We ran hybrid DFT (HSE06) on Al2PAs (space group I-42d) and found that its theoretical band gap is 2.2 eV.
When Zr3NO(0001) surface (space group #148) (film thickness 10.4 Å) is calculated with SOGGA, the theoretical band gap is 0.0 eV.
When W2Si(010) surface (space group #70) (film thickness 4.2 Å) is calculated with r2SCAN+SOC, the theoretical band gap is 0.0 eV.
When Ca4YSe5 (space group I4/mmm) is calculated with hybrid DFT (HSE06), the theoretical band gap is 0.0 eV.
We ran hybrid DFT (HSE06) on the (010) surface of In3AsS3 (space group Cm) (4.0 Å film) and found that its theoretical band gap is 2.2 eV.
We ran DFT-PBEsol on In2SiS (space group #115) (remark: doubtful: the gap is so narrow that the bands may be crossed or inverted) and found that its theoretical band gap is 0.1 eV.
We ran HISS on Ba2CdZnO2S2 (space group P3m1) and found that its theoretical band gap is 3.7 eV.
When MnCo (space group #164) is calculated with HISS, the theoretical band gap is 0.0 eV.
When a two-dimensional crystal of ordered In0.5Al0.5Cl3 (space group #5) (layer count 4) is calculated with HISS, the theoretical band gap is 6.0 eV.
We ran HSE12+SOC on KNaHg2Br6 (space group #148) and found that its theoretical band gap is 3.4 eV.
We ran hybrid DFT (HSE06) on Sc6Zn5Si(010) surface (space group #65) (film thickness 7.0 Å) and found that its theoretical band gap is 0.0 eV.
When SrLiCuO2 (space group #115) is calculated with DFT (r2SCAN), the theoretical band gap is 2.3 eV.
We ran hybrid DFT (HSE06) on a film with its surfaces parallel to the (010) planes of Hf2CuGe (thickness t ≈ 8 Å (ordered-cell indices), Ni substitution at the outermost Cu sites) and found that its theoretical band gap is 0.0 eV.
We ran DFT (r2SCAN) on Rb2Pd3S4(010) surface (space group #70) (film thickness 5.4 Å) and found that its theoretical band gap is 0.2 eV.
When nickel selenide (space group #136) is calculated with hybrid DFT (HSE06), the theoretical band gap is 0.0 eV.
We ran hybrid DFT (HSE06) on BeZn3Se4 (space group I-42m) and found that its theoretical band gap is 3.0 eV.
When the (10-10) surface of NiAgCu4 (space group P-3m1) (9.0 Å film) is calculated with PBEsol+DMFT, the theoretical band gap is 0.0 eV.
When Pt3Pd2Ga(010) surface (space group #12) (film thickness 8.4 Å) is calculated with hybrid DFT (HSE06), the theoretical band gap is 0.0 eV.
We ran PBEsol+D3(BJ) on GaAlSSe2(010) surface (space group #9) (film thickness 5.7 Å) and found that its theoretical band gap is 1.7 eV.
When a two-dimensional crystal of Bi2Se2Te (space group #160) (layer count 2) is calculated with HISS, the theoretical band gap is 1.0 eV. In the lab, bulk Bi2Se2Te (alloy, R-3m) shows a band gap of 0.25 eV (ARPES at 10-80 K).
We ran hybrid DFT (HSE06) on CuNi3Sn2Sb (space group #8) and found that its theoretical band gap is 0.0 eV.
We ran hybrid DFT (HSE06) on Sn4SbP2 (space group #166) and found that its theoretical band gap is 0.0 eV.
We ran DFT (r2SCAN) on Sr2Cu(100) surface (space group #139) (film thickness 9.5 Å) and found that its theoretical band gap is 0.0 eV.
When AuRhO2 (space group #194) is calculated with HISS+SOC, the theoretical band gap is 2.3 eV.
We ran rVV10 on HfSn3Te4 (space group #107) and found that its theoretical band gap is 0.0 eV.
We ran r2SCAN+rVV10 on a sheet of PbMnBr4 (space group P2/m) (3 layers) and found that its theoretical band gap is 3.1 eV.
When U2CrN3 (space group #71) is calculated with DFT (r2SCAN) (remark: doubtful), the theoretical band gap is 0.0 eV.
When CoPt3(100) surface (space group #139) (film thickness 3.8 Å) is calculated with hybrid DFT (HSE06), the theoretical band gap is 0.0 eV.
We ran r2SCAN+D3(BJ)-ATM on Ti6C2O(001) surface (space group #136) (film thickness 4.6 Å) and found that its theoretical band gap is 0.0 eV.
When Cs4Na2Li2Te3Se (space group #42) is calculated with B3LYP, the theoretical band gap is 3.5 eV.
We ran DFT (LDA) on Hf2PdGe2(100) surface (space group #127) (film thickness 9.8 Å) and found that its theoretical band gap is 0.0 eV.
When V7Si (space group #139) is calculated with hybrid DFT (HSE06), the theoretical band gap is 0.0 eV.